Computed values

Within PBE, rock-salt ZrN is found to have an electronic density of states near the Fermi level (within about 0.2 eV) of 0.320 states/eV per atom. BaSnO2 (barium tin oxide) (space group Cmc21) was studied in LAK, where its conduction-band effective mass equals 0.72 m₀. Within PBE, MgMn6Ga3As3 (magnesium manganese gallium arsenide) (space group P-6m2) ((0001) plane strained biaxially by +2.4%, remaining dimensions unchanged) is found to have a magnetization M of 1.0 μB per atom. Within r2SCAN, TaGeSi (space group Fdd2) is found to have a formation energy from the elements of -0.3 eV per atom. BiNb2SbS4 (space group P-3m1) ((0001) plane strained biaxially by +1%, remaining dimensions unchanged) was studied in PBE, where its mean nearest-neighbor separation equals 2.579 Å, its d_min(Sb–first shell) equals 2.782 Å and its first-shell Sb bond distance (max.) equals 2.782 Å. Within r2SCAN, a sheet of Sc2Ge2S5 is found to have an electron affinity χ of 5.0 eV. Within rev-vdW-DF2, ordered RbSrCl1.5I1.5 (space group Pmmm) (remark: without LO-TO splitting) is found to have an ω_max(Γ) of 263 cm⁻¹. ordered AlAs0.75Sb0.25 (space group P3m1) was studied in PBEsol, where its minimum optical phonon frequency ω_min at the Γ point (imaginary modes negative) equals 44.11 cm⁻¹. Within EAM (force field), Ni2AgCuAl2 intermetallic (space group Amm2) ((001) biaxial strain, ε = +1.2%) (remark: doubtful: it relaxed to a cell whose proportions differ from the given one's by over 8%) is found to have a ΔE vs. the undeformed cell of 1.840 meV/atom and a mean in-plane normal stress in the tension-positive convention of 1.482 GPa. La2HfN2Te2 (space group P-6m2) was studied in LDA, where its electronic density of states near the Fermi level (within about 0.2 eV) equals 0.488 states/eV per atom. anatase (TiO2) was studied in SevenNet-l3i5 (machine-learned potential) (remark: without LO-TO splitting), where its ω_max(Γ) equals 559 cm⁻¹. Measurements on it find a highest zone-centre phonon of 639 cm⁻¹ (anatase, powder, Raman). ordered GaP0.4As0.6 (space group I-4m2) (+1% [100] uniaxial strain) was studied in PET-OMAD-S+D3(BJ) (machine-learned potential), where its volume per atom equals 21 Å³/atom. Within HSE06, TlAlCO (space group P63mc) is found to have a theoretical smallest valence-to-conduction band gap at the same k-point of 0.494 eV. Within r2SCAN, HfC (hafnium carbide) (space group P63/mmc) (at a pressure of 10 GPa) is found to have an electronic density of states near the Fermi level (within about 0.2 eV) of 0.196 states/eV per atom. Within MACE-MPA-0 (machine-learned potential), β-FeB ((001) biaxial strain, ε = +2%) is found to have a volume per atom of 8 Å³/atom. In experiments on unstrained FeB (Pnma), the volume is 8.23 Å³/atom (300 K, diffraction). HfSnSe4 (hafnium tin selenide) (space group P2/m) was studied in PBE+D3(BJ), where its formation energy from the elements equals -0.8 eV per atom.